When the (100) surface plane of Cs$_2$TcBr$_4$I$_2$ (space group I4/mmm) (7.8 Å film) is calculated with r²SCAN, the mean nearest-neighbor separation is 2.833 Å, the distance between the top and bottom atomic planes of the slab is 7.303 Å and the shortest interatomic distance is 2.501 Å.

We ran r²SCAN on the (100) surface of CaAu2In2 (space group I4/mmm) (8.6 Å film) and found that its mean nearest-neighbor separation is 2.821 Å, its distance between the top and bottom atomic planes of the slab is 7.128 Å and its shortest interatomic distance is 2.701 Å.

When Ge substituting for In (site 4 of 8) in In4TeSe2S (space group Pm) (1 in 16) is calculated with r²SCAN+D3(BJ) (remark: doubtful: the moment doesn't fit the electron count, so bands are partly filled on this k-mesh), the net spin magnetisation per cell is 0.556 μ_B and the largest on-site spin moment is 0.088 μ_B.

We ran rVV10 on a sheet of InSbSe3 (space group P3m1) (2 layers) and found that its energy of cleavage is 0.4 J/m^2.

We ran HISS+SOC on NbNi (space group P4/mmm) and found that its calculated energy band gap is 0.0 eV.

We ran rMS-RPBEl on the (10-10) surface of Au3Cu3Ga (space group P63/m) (12.5 Å film) and found that its calculated energy band gap is 0.0 eV.

When the (110) surface plane of RuIrO$_4$ (space group I4$_1$md) (4.5 Å film) is calculated with optB86b-vdW, the workfunction is 5.9 eV.

When neutral In$_{\mathrm{As}}$ in InAuAs$_2$ (space group C2/m) (36-atom cell) is calculated with GGA-PBEsol, the density of electronic states g(E) within roughly 0.4 eV on either side of the Fermi level is 0.276 states/eV per atom.

When Ti$_3$Nb$_3$Ge$_4$ (space group Amm2) is calculated with GGA-PBEsol, the calculated energy band gap is 0.0 eV.

We ran AM05 on C$_{\mathrm{N}}$ (next to 1 Mo and 5 Nb) in Nb$_3$MoN$_4$ (space group Amm2) (25% C) and found that its density of electronic states g(E) within roughly 0.4 eV on either side of the Fermi level is 0.178 states/eV per atom.

We ran r²SCAN on neutral V$_{\mathrm{Zr}}$ (next to 4 Ge and 2 Si) in Zr$_3$GeSi (space group C2/m) (30-atom cell, from the pure elements) and found that its defect formation energy is 4.0 eV.

We ran MACE-MPA-0 (machine-learned potential) on Be$_4$Sn$_4$P$_4$Bi$_3$Sb (space group P1) and found that its speed of sound (shear waves, polycrystal) is 1.951 km s⁻¹ and its Debye characteristic temperature from elastic data is 223.6 K.

When Cu$_{\mathrm{Ti}}$ in TiO$_2$-II (space group Pbcn) (1 in 8) is calculated with GGA-PBEsol, the calculated largest eigenvalue gap in the neighborhood of the Fermi level is 1.937 eV and the calculated energy gap between occupied and unoccupied states is 0.000 eV. Experimentally, TiO2 (Pbcn) has a band gap of 3.18 eV (powder, nanostructure, valence-loss EELS and UV-VIS diffuse reflectance).

We ran HSE on Cs2InCrI5Cl (space group I4mm) (remark: not the ground state) and found that its calculated energy band gap is 1.2 eV.

When Pb substituting for Ga in Fe3Ga (space group Pm-3n) (1 in 8) is calculated with BEEF-vdW (remark: doubtful), the net spin magnetisation per cell is 52.52 μ_B.

We ran HSE12 on the (11$\bar{2}$0) surface plane of Rh$_3$Cu (space group P$\bar{6}$m2) (6.7 Å film) (remark: doubtful: it includes the strain energy of another functional's geometry) and found that its surface energy is 2.2 J/m^2.

We ran HSE12 on Bi$_{\mathrm{Se}}$ in a sheet of Th$_2$S$_2$SeH$_2$ (1 in 4) and found that its IP is 7.1 eV.

When Ge$_{\mathrm{Ni}}$ (site 1 of 2) in trilayer nickelate La$_4$Ni$_3$O$_8$ (1 in 6) is calculated with HSE (remark: doubtful: it includes the strain energy of another functional's geometry), the substitution energy is -1.9 eV.

When the (11$\bar{2}$0) surface plane of MgLaCuP$_2$ (space group P3m1) (6.2 Å film) is calculated with HSE, the surface energy is 1.0 J/m^2.

We ran GGA-PBEsol on Fe$_{\mathrm{Co}}$ (site 6 of 6) in Co$_3$Pd$_2$ (space group P3m1) (16.7% Fe) and found that its density of electronic states g(E) within roughly 0.4 eV on either side of the Fermi level is 0.936 states/eV per atom, its spin polarization P close to the Fermi level is -54.56 %, its net spin magnetisation per cell is 12.72 μ_B and its largest on-site spin moment is 2.873 μ_B.

We ran DFT-LDA on the (100) surface plane of TiIn$_3$ (space group I4/mmm) (4.2 Å film) and found that its workfunction is 4.2 eV.

We ran r²SCAN+rVV10 on a nanosheet of PtPd$_2$Te$_3$Se$_3$ (space group R3) (3 layers) (remark: doubtful) and found that its workfunction is 4.6 eV.

We ran HSE on neutral Cu$_{\mathrm{i}}$ in La$_4$Pt$_3$Cu (space group Pmm2) (32-atom cell, from the pure elements) (remark: doubtful: it includes the strain energy of another functional's geometry) and found that its defect formation energy is 0.9 eV.

When a (001) film of RuFeIr3 (about 10 Å thick (on the ordered crystal's own axes)) is calculated with BEEF-vdW, the magnetic moment per atom is 0.3 μ_B/atom.

We ran r²SCAN on the (010) surface plane of Ti$_2$N$_2$S (space group Cmc2$_1$) (5.9 Å film) and found that its IP is 5.5 eV.

We ran r²SCAN on neutral V$_{\mathrm{F}}$ (site 2 of 6) in a sheet of MnAs$_2$F$_{12}$ (45-atom cell) (remark: doubtful) and found that its electron affinity χ is 8.0 eV.

When the (010) surface plane of BeZnS$_2$ (space group Pmn2$_1$) (14.5 Å film) is calculated with HLE17, the IP is 7.5 eV.

When Hf$_4$InTe$_8$ (space group R$\bar{3}$m) is calculated with optB88-vdW, the density of electronic states g(E) within roughly 0.4 eV on either side of the Fermi level is 0.352 states/eV per atom.

When InTe (space group R$\bar{3}$m) is calculated with r²SCAN+D4+SOC, the cell volume per atom is 36 Å3/atom. Experimentally, InTe (Fm-3m) has a volume of 29.22 Å³/atom (diffraction).

We ran GGA-PBEsol on a neutral Ce vacancy in CeAgCd2 (space group Fm-3m) (32-atom cell) and found that its density of electronic states g(E) within roughly 0.4 eV on either side of the Fermi level is 2.290 states/eV per atom, its spin polarization P close to the Fermi level is 54.39 %, its net spin magnetisation per cell is 5.214 μ_B and its largest on-site spin moment is 0.714 μ_B.

We ran r²SCAN on S substituting for B (next to 2 B) in W3RhB3 (space group Cmcm) (1 in 18) and found that its a is 3.220 Å, its length of lattice vector b is 8.654 Å, its lattice parameter c is 11.12 Å, its average of the 2 shortest interatomic distances from the doping site is 2.131 Å and its change in cell volume per atom is 1.384 %.

We ran GGA-PBEsol on Sn2SiS4 (space group Cm) (remark: doubtful: it relaxed to a cell whose proportions differ from the given one's by over 8%) and found that its average electron effective mass is 0.54 mₑ.